compound, symmetry, case, functional, theoretical band gap [eV], lab value
boron nitride (BN), "F-43m, cubic", -, HSE03, 5.53, "band gap 6.4 eV (zincblende, 300 K)"
hexagonal lutetium(III) oxide(0001), -, film thickness 5.8 Å, GGA-PBEsol, 3.26, bulk Lu2O3 (Ia-3): band gap 5.5 eV (optical edge)
BiSbS2Te, -, 2D sheet, GGA-PBEsol, 1.13, -
calcium dichloride (CaCl2), "Fm-3m, cubic", "(111) face, film thickness 15.3 Å", HSE06@PBE, 6.47, "bulk CaCl2 (Pnnm): band gap 10.5 eV (single crystal, XPS and quantum yield)"
BaAl2Te4, I422, "(100) surface, 16.9 Å film", HSE06, 2.41, -
Ga3As2Sb, Cc, -, HSE06@PBE, 0.89, -
ordered Sn0.5Ge0.5O2(100), "Cmmm, orthorhombic", film thickness 6.5 Å, GGA-PBE, 1.06, -
Ga2AlSb3, Imm2, "(010) surface, 19.5 Å film", HSE06@PBE, 1.05, -